DFT results

Formula  Space group  Case  Functional  Result  observed
tetragonal CdPt₆Sc  P4/mmm  -  r²SCAN  stiffness matrix element C33 290.1 GPa; stiffness matrix element C44 96.30 GPa; polycrystalline Poisson's ratio ν (Hill average) 0.334; polycrystalline P-wave velocity 4.295 km s⁻¹; aggregate shear-wave velocity V_S 2.144 km s⁻¹; elastic Debye temperature θ_D 284.9 K  -
tetragonal Co₈Ru  I4/mmm  -  MACE-MPA-0 (machine-learned potential)  volume 11 A^3/atom  -
Ir3Pt4Cu  P4/mmm  on the lattice of Co3Pt4Cu  MACE-MPA-0 (machine-learned potential)  stiffness matrix element C44 208.7 GPa; polycrystalline Poisson's ratio ν (Hill average) 0.338; polycrystalline P-wave velocity 5.528 km s⁻¹; aggregate shear-wave velocity V_S 2.734 km s⁻¹; elastic Debye temperature θ_D 382.8 K  -
CoPt  P-3m1  +1% biaxial strain in the (0001) plane  GGA-PBEsol  volume 13 A^3/atom  unstrained CoPt (P4/mmm): volume 13.34 Å³/atom (diffraction)